Calculated properties

Zn2PI, 2D form | GGA-PBE (remark: doubtful) | E_vac − E_CBM: 2.93 eV
rock-salt CaTe in Fm-3m, (001) surface, 9.4 Å film | WC | E_vac − E_CBM: 2.64 eV [measured: CaTe (Fm-3m): electron affinity = 3.53 eV (temperature dependence of conductivity and thermionic emission)]
B2NP in R3m, (11-20) slab, 5.8 Å thick | GGA-PBEsol | E_vac − E_CBM: 4.28 eV
Ge2BiSb3Te8 in Pm, 2D form, 1-layer slab | HSE06@PBE (remark: doubtful) | E_vac − E_CBM: 3.98 eV
InAgTe2 in R3m, (11-20) slab, 8.8 Å thick | PW91 | E_vac − E_CBM: 4.37 eV
VNbO5 in Cm, (010) slab, 5.5 Å thick | r²SCAN | E_vac − E_CBM: 4.72 eV
rock-salt NaBr in Fm-3m, (110) slab, 8.5 Å thick | PBE+D4 | E_vac − E_CBM: 2.34 eV [measured: NaBr (Fm-3m): electron affinity = 0.4 eV (experimental parameter quoted from the review by Poole et al.)]
GaAl2As3 in P3m1, (11-20) surface, 6.0 Å film | GGA-PBE | E_vac − E_CBM: 4.79 eV